Calculated properties

At the SevenNet-0 (machine-learned potential) level, L12 MgAg3 shows a volume per atom of 18.2 Å³/atom. In experiments on MgAg3 (Pm-3m), the volume is 17.34 Å³/atom (diffraction). According to GGA-PBEsol, HfSi in Cmmm has a volume per atom of 17.1 Å³/atom. As measured, HfSi (Pnma) has a volume of 16.97 Å³/atom (diffraction). According to GGA-PBEsol, Ni2AgSn in Fm-3m (+2.4% biaxial strain in the (110) plane) has a volume per atom of 14.5 Å³/atom. At the r²SCAN+rVV10 level, Ti2CO2 in I-4m2 shows a volume per atom of 12.4 Å³/atom. At the PET-OMat-S (machine-learned potential) level, KAlMo2O8 in P-3m1 (-2.4% biaxial strain in the (0001) plane) shows a volume per atom of 16.3 Å³/atom. At the r²SCAN level, AlN in F-43m shows a volume per atom of 10.5 Å³/atom. Experimentally, AlN (P63mc) has a volume of 10.43 Å³/atom (diffraction). According to GGA-PBEsol, Pt2NiCuAl5 in P3m1 (at 1.5 GPa) has a volume per atom of 15.9 Å³/atom. At the PET-OMat-S (machine-learned potential) level, Ga4AlBN6 in P3m1 shows a volume per atom of 10.6 Å³/atom.